compound	symmetry	case	method	remark	result	lab value
AlSi2TaO8	#119	-	LDA	-	calculated largest eigenvalue gap in the neighborhood of the Fermi level 3.886 eV; calculated HOMO-LUMO energy gap ΔEHL 3.886 eV	-
Mg3ZnO4	Pm-3m	Cu substituting for Mg, 1 in 12	r²SCAN	-	total spin moment per cell 1 Bohr magnetons; largest local spin magnetic moment μ_spin 0.687 Bohr magnetons	-
Sn3N4	#159	cerium on the tin site (site 1 of 2), 1 in 12	SevenNet-0+D3(BJ) (machine-learned potential)	-	energy of substitution -3.00 eV	-
BiSbSe3	#9	-	GGA-PBEsol	-	cell parameter a 10.50 Å; b-axis length 7.449 Å; c 7.257 Å; density 7.001 g cm⁻³; average nearest-neighbor distance 2.717 Å; β (conventional cell) 108.3 degrees	-
InAlO3	#12	neutral missing oxygen atom (site 1 of 3), 30-atom cell, from the pure elements	GGA-PBE	doubtful: it includes the strain energy of another functional's geometry	defect formation enthalpy ΔHf 4.25 eV	-
ordered W0.5Mo0.5	#65	(100) surface plane, 7.9 Å film	GGA-PBEsol	-	DOS within ~0.2 eV of EF 1.335 states/eV per atom	-
Ga2AlAs3	#8	neutral arsenic-on-aluminum antisite, 30-atom cell, from the pure elements	GGA-PBEsol	doubtful	defect formation enthalpy ΔHf 2.11 eV	-
Hf2ZrTiN4	#10	neutral hafnium-on-zirconium antisite, 32-atom cell	GGA-PBEsol	-	DOS within ~0.4 eV of EF 0.376 states/eV per atom	-
η2-AlCu	C2/m	(010) surface, 8.0 Å film	r²SCAN	-	work function φ 4.75 eV	-
Zn3STe2	#156	-	GGA-PBEsol	-	heat of formation -0.48 eV/atom	-
YNbO4	P2/c	neutral O vacancy (3-fold site), 24-atom cell	GGA-PBEsol	-	largest displacement of a host atom 0.212 Å	-
rock-salt CaTe	-	(110) surface plane, 15.6 Å film	GGA-PBEsol	-	CBM depth below vacuum 3.01 eV	CaTe (Fm-3m): electron affinity = 3.53 eV (temperature dependence of conductivity and thermionic emission)